Formula  Space group  System  Method  Mean atomic volume [A^3/atom]  observed
InScAu2Si2  P-6m2  -  LDA  18  -
CaF2-type cobalt disilicide  -  under biaxial strain of -1% in the (001) plane  PET-OMAD-S (machine-learned potential)  12  unstrained CoSi2 (Fm-3m): volume = 12.87 Å³/atom (diffraction)